DFT results

1. Ti3VCN3 in P4mm: GGA-PBEsol volume 9.2 Å³/atom
2. delta′-NbN in P63/mmc, at 4 GPa: GGA-PBEsol volume 10.3 Å³/atom; vs experiment: NbN (P63/mmc) at ambient pressure: volume = 10.55 Å³/atom (diffraction)
3. B11 TiAg, (001) in-plane biaxial strain of +3%: revPBE volume 18.4 Å³/atom; vs experiment: unstrained TiAg (P4/mmm): volume = 17.17 Å³/atom (diffraction)
4. TiWN in #156: GGA-PBE density of states within about 0.2 eV of the Fermi level 0.427 states/eV per atom, mean Fermi velocity 5.232 10⁵ m/s